DFT results

HSE predicts that silver hexafluorogermanate (Ag₂GeF₆) (P3̄1m) has a calculated E_gap of 3.56 eV. HSE06+D3 gives ZrBr₂Cl₂ (P2/c) a calculated E_gap of 4.11 eV. HSE gives NaMn₂AuAs₂ (I4mm) a calculated E_gap of 0.90 eV. r²SCAN predicts that NaLi₂BO₃ (Imm2) has a calculated E_gap of 5.15 eV. HSE gives CuGa₂Si₂As₅ (P1) a calculated E_gap of 1.47 eV. r²SCAN predicts that indium oxyfluoride (InOF) (Fddd) has a calculated E_gap of 2.14 eV. HSE predicts that CsCaHF₂ (P4/mmm) has a calculated E_gap of 5.62 eV. HSE gives Rb2CdBr4 (I4/mmm) a calculated E_gap of 3.55 eV. HSE predicts that Cu2CdGa2Te5 (C2) has a calculated E_gap of 1.21 eV. GGA-PBEsol gives HfZrN2 (R-3m) a calculated E_gap of 0.00 eV. HSE predicts that Li₂AgBiSe₃ (P1̄) has a calculated E_gap of 2.13 eV. Experimentally, GeO2 (P42/mnm) has a band gap of 4.6 eV (rutile, single crystal, spectroscopic ellipsometry). DD-r²SCANH with spin-orbit coupling predicts that rutile germanium dioxide (P4₂/mnm) has a calculated E_gap of 4.80 eV. HSE predicts that La₂MgGeO₆ (Fm3̄m) has a calculated E_gap of 4.72 eV. r²SCAN+rVV10 predicts that LiIn3Br6 (Fm-3m) has a calculated E_gap of 2.28 eV. HSE predicts that Re₄Se₃S₅ (P1) has a calculated E_gap of 1.61 eV. In the lab, ScPO4 (I41/amd) shows a band gap of 7.2 eV. HSE gives zircon-type scandium phosphate (I4₁/amd) a calculated E_gap of 6.75 eV. r²SCAN gives Na2UO4 (Pbam) a calculated E_gap of 2.13 eV. HSE predicts that BaCaGe (Pnma) has a calculated E_gap of 0.67 eV. HSE predicts that LaSeCl (Pnma) has a calculated E_gap of 3.39 eV. As measured, InAs (wurtzite, P63mc) has a band gap of 0.48 eV (nanostructure, 10 K, polarized photocurrent spectroscopy). HSE predicts that wurtzite InAs (P63mc) has a calculated E_gap of 0.41 eV. r²SCAN+rVV10 predicts that Ac₄SbTe₇ (P4̄m2) has a calculated E_gap of 0.00 eV. HSE predicts that GaSn₂Br₅ (P1̄) has a calculated E_gap of 3.11 eV. r²SCAN+rVV10 predicts that CsBiCdSeS₂ (Cmcm) has a calculated E_gap of 1.66 eV. r²SCAN predicts that CaTl₂ (P6₃/mmc) has a calculated E_gap of 0.00 eV. When InP (P63mc) is measured, the band gap is 1.42 eV (nanostructure, 300 K, photoluminescence). HSE06+D3 predicts that wurtzite InP (P63mc) has a calculated E_gap of 1.66 eV. HSE predicts that KCuP2Se5 (P21/c) has a calculated E_gap of 2.32 eV. HSE gives Sr₂(CN₂)F₂ (P3̄m1) a calculated E_gap of 5.05 eV. HSE predicts that K₂Sn(BO₃)₂ (R3̄m) has a calculated E_gap of 4.31 eV. HSE gives Rb₂AgBi (P6₃/mmc) a calculated E_gap of 0.00 eV. In experiments on Zn4InGaO7 (amorphous), the optical gap is 2.85 eV (298 K, nominal target composition, film Zn content differs, Tauc plot). HSE predicts that Zn₄InGaO₇ (P6₃/mmc) has a calculated E_gap of 2.82 eV. GW (G0W0@r²SCAN) gives Na2TiS3 (Imm2) a calculated E_gap of 2.75 eV. r²SCAN predicts that AcTiSi₃ (P6₃/mmc) has a calculated E_gap of 0.00 eV.